Calculated properties

Measurements on SrAl2O4 (P21) find a volume of 13.71 Å³/atom (diffraction). At the DFT-r2SCAN level, strontium aluminate (P2$_{1}$/m) shows a mean atomic volume of 11.1 A^3/atom.

At the evGW0@r2SCAN level, Mg2Zn6SeSTe6 (Cm) (on the lattice of Cd2Zn6SeSTe6) shows a computed bandgap of 2.51 eV.